Task: estimate the PET-OMat-S (machine-learned potential) result for Zn₂SrAs₂ (P4/nmm, No. 129).
Answer: E_f -0.49 eV atom⁻¹

Q: What does PBEsol give for NiCo₂Si₆ (Immm, No. 71)?
A: The average volume per atom is 12.6 Å3/atom.

Q: What does PBE0@PBE give for ordered In₀.₅Ga₀.₅Se (R3m, No. 160) (biaxially strained by -2.4% in the (0001) plane)?
A: The computed smallest valence-to-conduction band gap at the same k-point is 2.021 eV.

Q: What does PET-OMat-S+D3(BJ) (machine-learned potential) give for B₃Sb₂As (Imm2, No. 44)?
A: The average volume per atom is 16.3 Å3/atom.

Q: What does WC give for Mn₄LaRbAs₄ (C2/m, No. 12)?
A: The magnetization M is 0.00 μB/atom.

Task: estimate the PBE result for PrFe5Sn (Pnma).
Answer: cell parameter a 8.293 Å, cell length b 5.072 Å and c-axis lattice parameter 10.55 Å

Q: What does PBE give for Ni₆FeMn (P4/mmm, No. 123) (+3% uniaxial strain parallel to [001])?
A: The magnetization M is 1.21 μB/atom.

Q: What does GW (G0W0@PBE) give for zincblende beryllium selenide?
A: The computed smallest valence-to-conduction band gap at the same k-point is 5.569 eV.
Measurements on it find a smallest direct gap of 5.5 eV (zincblende, direct gap at zone centre).

Task: estimate the PBE result for ordered ZnS₀.₆Se₀.₄ (R3m, No. 160).
Answer: computed smallest valence-to-conduction band gap at the same k-point 1.384 eV

Q: What does MACE-MPA-0 (machine-learned potential) give for GaCu₂ScO₄ (P-3m1, No. 164) (remark: without LO-TO splitting)?
A: The highest-frequency Γ mode without LO–TO splitting is 680 cm^-1.

Task: estimate the r2SCAN result for ZrHfBa₂O₆ (P4/mmm, No. 123) (using the Sr₂HfZrO₆ cell parameters).
Answer: computed smallest valence-to-conduction band gap at the same k-point 4.116 eV

Task: estimate the PBE+U result for Co₂KRbF₈ (Pmmn, No. 59).
Answer: average volume per atom 15.3 Å3/atom

Q: What does r2SCAN give for L10 iron platinum (P4/mmm, No. 123)?
A: The magnetization M is 1.77 μB/atom.
When it is measured, the net moment is 1.7 μB/atom.

Q: What does PBEsol give for Al₆MoTi (P4/mmm, No. 123) (biaxially strained by -1.2% in the (001) plane)?
A: The average volume per atom is 14.8 Å3/atom.

Task: estimate the HSE06@PBE result for Al2PSb (R3m) (-3% uniaxial strain along [0001]).
Answer: computed smallest valence-to-conduction band gap at the same k-point 1.014 eV

Task: estimate the MS2 result for SnTi₂HfO₈ (Imm2, No. 44).
Answer: harmonic mean of the directional hole effective masses 2.019 m_0